First-principles data

According to HSE, monoclinic Sn4Co2Pd [C2/m] has a mean atomic volume of 18.3 Å³/atom.

At the rVV10 level, rhombohedral CIN [R3m] (under 4 GPa pressure) shows a mean atomic volume of 20.3 Å³/atom.

According to OFR2, hexagonal germanium monoselenide [P63/mmc] ((10-10) in-plane biaxial strain of +1.2%) has a mean atomic volume of 22.0 Å³/atom. When unstrained GeSe (Pnma) is measured, the volume is 22.57 Å³/atom (diffraction).

According to r²SCAN, ScIn2SiO2 [C2/c] (at 1 GPa) has a mean atomic volume of 17.6 Å³/atom.

According to SG4, SrLaN [P4/nmm] has a mean atomic volume of 29.4 Å³/atom.

According to PET-OMAD-S (machine-learned potential), rhombohedral Al5GaInAs7 [R3m] has a mean atomic volume of 23.6 Å³/atom.

At the GFN1-xTB (tight binding) level, rhombohedral GaIn3NAs3 [R3m] (under 8 GPa pressure) shows a mean atomic volume of 21.1 Å³/atom.

According to AM05, orthorhombic ordered SnS0.75Te0.25 [Amm2] ((100) in-plane biaxial strain of +0.8%) has a mean atomic volume of 26.5 Å³/atom.